At the PBE+SOC level, AlInP$_{2}$ (P3m1) (-0.8% (0001) biaxial strain) shows an average electron effective mass of 0.38 mₑ.
At the GFN1-xTB (tight binding) level, GeSiC$_{2}$ (P-4m2) (+0.5% [001] uniaxial strain) shows an average electron effective mass of 0.39 mₑ.
According to DFT-PBE, BaF$_{2}$ (Fm-3m) (cell parameters taken from PbF$_{2}$) has an average electron effective mass of 0.48 mₑ.
According to DFT (LDA), ScYN$_{2}$ (P-4m2) has an average electron effective mass of 0.72 mₑ.
According to DFT-PBEsol, half-Heusler PtHfGe (F-43m) (+1.6% [001] uniaxial strain) (remark: doubtful) has an average electron effective mass of 1.01 mₑ.
According to DFT-PBE, NaLiCo2O4 (R-3m) (1 + 1 superlattice) has an average electron effective mass of 1.31 mₑ.
According to mBJ, T2-MgAl2C2 (P-3m1) (+1% uniaxial strain along [11-20]) has an average electron effective mass of 0.40 mₑ.
At the SCAN level, wurtzite BP shows an average electron effective mass of 0.34 mₑ. As measured, BP (zincblende, F-43m) has an electron mass of 0.67 m_e (300 K).
According to PBEsol+D3, rock-salt CaS (Fm-3m) (+1% [001] uniaxial strain) (remark: doubtful) has an average electron effective mass of 0.38 mₑ.
According to PBEsol+D3(BJ), AlGaSb$_{2}$ (P-4m2) (-1.2% (001) biaxial strain) has an average electron effective mass of 0.12 mₑ.
At the LAK level, CuAu-type GaInP$_{2}$ shows an average electron effective mass of 0.12 mₑ. As measured, GaInP2 (alloy, F-43m) has an electron mass of 0.092 m_e (film, optically detected cyclotron resonance).
At the DFT-PBEsol level, stishovite (SiO$_{2}$) (P4$_{2}$/mnm) shows an average electron effective mass of 0.44 mₑ. In the lab, SiO2 (amorphous) shows an electron mass of 0.5 m_e (film, tunnelling effective mass, thermally grown thin oxide, Fowler-Nordheim tunnelling).